DFT results

When AgS2Tl (phase not stated) is measured, the band gap is 1.1 eV. According to DFT (r2SCAN), AgS2Tl [I-4m2] has a theoretical energy band gap of 0.00 eV.
At the DFT (r2SCAN) level, LiCo4CuSi2 [P4/mmm] (remark: the magnetic order is undecided) shows a total magnetic moment per atom of 0.00 μB/atom.
According to DFT (r2SCAN), As3BTi5 [P63/mcm] has an elastic shear modulus of 111 GPa and an elastic modulus of 269 GPa.
According to DFT-PBEsol, CrN4Th2(110) surface [I4/mmm] (no spin) has a surface formation energy of 1.59 J/m2.
According to UppASD on a fit to orders in HSE06, Fe2Ni6O9 [P-31m] (couplings: orders-hse06, transition: Néel, kelvin: 300) has a f_max of the magnon dispersion at 300 K of 21.6 THz, a linewidth of the highest-frequency magnons at 300 K of 2.7 THz and a Néel temperature used in the spin-dynamics simulation of 522 K.
Experimentally, V2O5 (orthorhombic layered (Pmmn)) has an optical gap of 2.38 eV (optical reflectance). According to hybrid DFT (HSE06), V2O5 [Pnma] has a theoretical energy band gap of 3.60 eV.
According to DFT (r2SCAN), AlCoNa2O4 [P2/m] has an E_form of -2.19 eV per atom.
According to r2SCAN+rVV10, CuSnP [Pnma] has a mass per unit volume of 6.01 g cm⁻³, an energy relative to competing phases of 82 meV/atom, an E_coh of 3.73 eV per atom and a N(EF) of 0.06 per eV per atom.
According to hybrid DFT (HSE06), Al20Cu3Sb21 [P1] has a theoretical energy band gap of 1.17 eV.
At the PBEsol+DMFT at 600 K with a fixed double counting, paramagnetic level, CuNi3Pd4 [P4mm] shows a charge gap of the paramagnetic DMFT solution of 0.0 eV, a mass renormalisation factor within DMFT of 2.08, a DMFT Sommerfeld coefficient Cel/T per formula unit of 93.0 mJ/(mol K²), a max. local √⟨m_z²⟩ (DMFT) of 1.08 Bohr magnetons and a largest dynamically screened local magnetic moment along a single axis in the paramagnetic phase (DMFT) of 0.57 Bohr magnetons.
According to DFT (r2SCAN), Ba4Fe2Ge3O16Zn3 [P21] has a bulk modulus B of 75 GPa.
At the PBEsol+DMFT at 600 K with J = 0.97 eV and a fixed double counting, paramagnetic level, FeLa2N3PTi [P4/nmm] (j: 0.97, double counting: fixed, bands: pbesol, kelvin: 600) shows a charge gap of the paramagnetic DMFT solution of 0.0 eV, a largest dynamically screened local magnetic moment along a single axis in the paramagnetic phase (DMFT) of 0.92 Bohr magnetons and a max. local √⟨m_z²⟩ (DMFT) of 2.08 Bohr magnetons.
According to PBEsol+DMFT at 600 K with J = 1 eV, paramagnetic, Ba2CrS4 [Pnma] (j: 1.0, double counting: following, bands: pbesol, kelvin: 600) has a charge gap of the paramagnetic DMFT solution of 0.3 eV, a largest dynamically screened local magnetic moment along a single axis in the paramagnetic phase (DMFT) of 2.33 Bohr magnetons and a max. local √⟨m_z²⟩ (DMFT) of 2.76 Bohr magnetons.
According to DFT-PBEsol, As2BaCoZn [I-4m2] has an E_form of -0.53 eV per atom.
At the r2SCAN+U level, CoF7NiSc [P21/c] shows a mass per unit volume of 4.42 g cm⁻³ and an energy relative to competing phases of 16 meV/atom.
According to r2SCAN0, LaO6SmTh2 [R-3m] (remark: 4f moments left out; the magnetic order is undecided) has a largest atomic magnetic moment of 0.21 Bohr magnetons, a magnetic polarization J of 0.07 T and an energetic preference for ferromagnetism over the lowest-lying alternative ordering of 0.0 meV per magnetic atom.
At the hybrid DFT (HSE06) level, LiN3Zr2 [P-3m1] shows an average volume per atom of 11.7 Å3/atom.
At the DFT (r2SCAN) level, Li4NbO5 [P-1] shows an energy relative to competing phases of 95 meV/atom.
According to DFT (r2SCAN), B20Ga3Ti13 [Pmmm] has a mass per unit volume of 5.03 g cm⁻³, an energy relative to competing phases of 50 meV/atom, an E_coh of 6.33 eV per atom and a N(EF) of 0.25 per eV per atom.
At the r2SCAN+U level, AlO5RuV [P21/c] shows a largest atomic magnetic moment of 1.18 Bohr magnetons, a magnetic polarization J of 0.00 T and a Fermi-level spin polarization magnitude of 100 %.
At the r2SCAN+rVV10 level, AcAgS2(01-15) surface [R-3m] (remark: perhaps lowered by a distortion) shows a surface formation energy of 0.53 J/m2.
At the DFT (r2SCAN) level, Fe6Mn2Ta(5-4-13) surface [R-3] shows a surface formation energy of 2.39 J/m2.
According to DFT (r2SCAN), the (211) surface of Nb3Pd [Pm-3n] has a surface formation energy of 2.39 J/m2.
At the DFT (r2SCAN) level, BaGe2O4 [P21/c] shows an E_form of -2.13 eV per atom.